[GGA-PBEsol] ScAl3N4 (space group No. 221): shear sound speed (polycrystalline) = 6.877 km s⁻¹, Debye temperature from elastic constants = 1078 K
[GGA-PBEsol] antiperovskite MgCNi3, -3% (001) biaxial strain, out-of-plane dimension fixed: electronic DOS in a window of about ±0.2 eV centered on the Fermi energy = 0.828 states/eV per atom, orientationally averaged unscreened plasma frequency = 3.536 eV, ħω_p,ab = 3.554 eV, intraband plasma frequency ω_p (E ∥ c) = 3.500 eV, ρ × λ (directional average) = 10.41 10⁻¹⁶ Ω m², in-plane ρ_0 × λ (⊥ c) = 10.49 10⁻¹⁶ Ω m²; vs expt.: unstrained MgCNi3 (Pm-3m): plasma energy = 2.11 eV (polycrystal, 300 K, Drude-Lorentz fit to infrared conductivity)
[Stillinger-Weber (force field)] CdTe, +3% (001) biaxial strain, out-of-plane dimension fixed: min. optical phonon freq. at Γ (imag. as negative) = 160.9 cm-1
[GGA-PBEsol] Pt2GeSi (space group P4/mmm) (remark: doubtful: the cell is unstable against strain in DFT): C11 = 198.8 GPa, C12 = 159.2 GPa, C13 = 133.9 GPa, C33 = 143.8 GPa, C44 = -18.14 GPa